Computed values

| Compound | Space group | System | experiment | Theory | Result |
|---|---|---|---|---|---|
| LiMg4Ni3O8 | P4/mmm | - | - | r2SCAN | theoretical band gap Eg 0.00 eV |
| AgLaO2 | R-3m, #166 | - | - | r2SCAN | magnetization M 0.00 μB per atom |
| HgS4SnTl2 | I-42m, #121 | - | - | r2SCAN | volume per atom 26.4 Å³/atom |
| CdSe4SnTl2 | I-42m, #121 | temperature: 300, doping: 20 | - | a relaxation time of 10 fs in r²SCAN with spin-orbit coupling | n-type PF_max (300 K, τ = 10 fs) 3.3 μW/(cm K²); maximum p-type power factor at 300 K (τ = 10 fs) 3.6 μW/(cm K²) |
| Nb3O6Sr | P6_322, #182 | no spin | - | r2SCAN | heat of formation -2.87 eV/atom |
| BeO | Pnnm | - | BeO (P63mc): cohesive energy = 6.07 eV per atom (atomization enthalpy at 298 K, from measured heats, thermochemical cycle); BeO (wurtzite, P63mc): density = 3.01 g/cm³ (X-ray density) | r2SCAN | density ρ 3.00 g/cm^3; E_coh 6.29 eV/atom |
| Na3BS3 | C2/c | - | volume = 20.90 Å³/atom (diffraction) | PBE | volume per atom 21.4 Å³/atom |
| ThAsN | P4/nmm | - | - | r2SCAN | density ρ 8.39 g/cm^3; E_coh 6.04 eV/atom; density of states at the Fermi energy 0.227 per eV per atom |
| Ag2BaO4 | P4_2/mmc, #131 | - | - | r²SCAN+rVV10 | density ρ 5.47 g/cm^3; E_coh 3.84 eV/atom |
| C4Cd3MgO12 | R-3, #148 | - | - | r2SCAN | volume per atom 10.9 Å³/atom |
| CsF5Mn2 | I422, #97 | - | - | r2SCAN | theoretical lowest direct bandgap 2.59 eV |
| B2BeO4 | I-4, #82 | no spin | - | r2SCAN | density ρ 3.25 g/cm^3; E_coh 6.58 eV/atom |
| STe3W2 | R3m, #160 | - | - | HSE06 | theoretical lowest direct bandgap 1.25 eV |
| Li2Ni3P3 | P4/nmm, #129 | - | - | r2SCAN | density ρ 4.54 g/cm^3; energy relative to competing phases 24 meV/atom; E_coh 4.06 eV/atom; density of states at the Fermi energy 0.55 per eV per atom |
| Co4MnP | Cmcm, #63 | - | - | r2SCAN | volume per atom 11.2 Å³/atom |
| Co3Na3Ni11O28 | P1, #1 | - | - | r²SCAN+rVV10 | density ρ 4.84 g/cm^3; energy relative to competing phases 11 meV/atom; E_coh 4.54 eV/atom |
| Tl3BO3 | P63/m | - | - | HSE06 | theoretical lowest direct bandgap 2.27 eV |
| Ga3Pt4Zn5 | P-43m, #215 | - | - | r2SCAN | bulk modulus B 126 GPa |
| BiCeKO6Sr | F-43m, #216 | - | - | r2SCAN | magnetization M 0.00 μB per atom |
| YAlF6 | Fm-3m | start: r²SCAN | - | G₀W₀@r²SCAN | energy difference between the lowest direct and fundamental quasiparticle gaps (G₀W₀, r²SCAN starting point) 0.00 eV |
| Bi2Br2CaS3 | R-3m, #166 | - | - | HSE06 | theoretical lowest direct bandgap 1.76 eV |
| AgI6Ta | C222_1, #20 | - | - | r²SCAN+rVV10 | density ρ 5.79 g/cm^3; energy relative to competing phases 44 meV/atom; E_coh 2.95 eV/atom |
| B4CoTa3 | Immm, #71 | - | - | PBE | shear modulus of elasticity 169 GPa; Young's modulus E 416 GPa |
| CuGe2MnTh | P4/nmm, #129 | - | - | r2SCAN | heat of formation -0.52 eV/atom |